According to SevenNet-0 (machine-learned potential), InAgSn2O6 (indium silver tin oxide) [I-42m, no. 121] (remark: without LO-TO splitting) has a highest optical phonon frequency at Γ of 753 cm-1. According to PBEsol, SrMnO3 [C2221] (-1.5% biaxial strain in the (001) plane) (remark: not the ground state) has a maximum site-projected spin moment of 2.641 μB, an E_strained − E_unstrained of 4.967 meV atom⁻¹ and an average of the two in-plane principal stresses (tension taken as positive) of -4.372 GPa. When SrMnO3 (C2221) is measured, the ordered moment is 2.27 μB (for Mn, at a low temperature, by neutron diffraction, on a powder).